DFT results

GGA-PBE predicts that FeCo9 (Amm2) (-3% strain along the [010] axis, no transverse cell relaxation) has an average nearest-neighbor distance of 2.422 Å, a smallest first-neighbour distance of iron of 2.422 Å and a distance from Fe to its farthest first-shell neighbor of 2.504 Å.
GGA-PBEsol predicts that Sc2InAl2N5 (R-3m) ((0001) in-plane biaxial strain of +4.5%, no out-of-plane cell relaxation) has a me* of 0.43 m₀.
PBE+D3 gives LaGaO3 (Imma) (-0.75% uniaxial strain along [001]) a mean atomic volume of 12 Å^3/atom. As measured, unstrained LaGaO3 (Pnma) has a volume of 11.78 Å³/atom (diffraction).
PBE+D3(BJ) predicts that Ca2N (R-3m) (remark: without LO-TO splitting) has a highest phonon wavenumber at q = 0 (without LO–TO splitting) of 408 1/cm.
LDA gives CSi3 (R3m) a lowest ω_opt(Γ) (< 0 if imaginary) of 147.3 1/cm.
r²SCAN predicts that Pb5C3Ge2 (P3m1) (at 3 GPa) has a theoretical band gap Eg of 0.0 eV.
SevenNet-0 (machine-learned potential) predicts that IrRhCo2 (R-3m) (remark: without LO-TO splitting) has a highest phonon wavenumber at q = 0 (without LO–TO splitting) of 239 1/cm.
AM05 gives Fe4CoNi5 (P4/mmm) (constrained to the Fe4CoPt5 lattice) a net spin moment of 1.7 μB per atom.
GGA-PBEsol gives SnGe (P-6m2) (+2% biaxial strain in the (11-20) plane) a mean atomic volume of 29 Å^3/atom.
MACE-MPA-0+D3(BJ) (machine-learned potential) gives layered perovskite Li2SrTa2O7 (I4/mmm) a ΔEf of -3.0 eV per atom.
r2SCAN+rVV10 gives Sn3SSe5 (P3m1) a me* of 0.31 m₀.
r²SCAN predicts that Li2TaNbO6 (C2) (-2.25% (001) biaxial strain) has a mean atomic volume of 11 Å^3/atom.
LDA gives a sheet of Sb2O2ClBr (remark: doubtful) a directionally averaged hole effective mass (harmonic mean) of 0.657 m₀.
r²SCAN gives Ag2AlGaTe4 (I-4) a mean atomic volume of 31 Å^3/atom.
GGA-PBEsol gives YAlN2 (C2/m) a bulk elastic modulus of 129 GPa.
MACE-MPA-0+D3(BJ) (machine-learned potential) predicts that wurtzite ZnTe (P63mc) has a C44 of 16.18 GPa, a Voigt-Reuss-Hill Poisson ratio ν_VRH of 0.332, a longitudinal acoustic velocity (polycrystalline average) of 3.734 km/s, a speed of sound (shear waves, polycrystal) of 1.872 km/s and a Debye temperature from elastic wave velocities of 204.2 K. In experiments on ZnTe (F-43m), the Poisson's ratio is 0.3 (isotropic average of measured elastic constants), the longitudinal speed of sound is 3.8 km/s (298 K) and the Debye temperature is 223 K.